Calculated properties

When Bi₃SbS₂Te₄ [Cm, no. 8] is calculated with PET-OMat-S (machine-learned potential) (remark: doubtful: it relaxed to a cell whose proportions differ from the given one's by over 8%), the volume per atom is 35 Å^3/atom.
We ran PBEsol on Sc₃Al₂N₅ [Immm, no. 71] and found that its volume per atom is 10 Å^3/atom.
We ran PBEsol on CaMg2Bi2 [P-3m1] and found that its volume per atom is 29 Å^3/atom. As measured, it has a volume of 29.57 Å³/atom (173 K, diffraction).
We ran PET-OMat-S (machine-learned potential) on RuNi2Si3 [P-4m2] and found that its volume per atom is 14 Å^3/atom.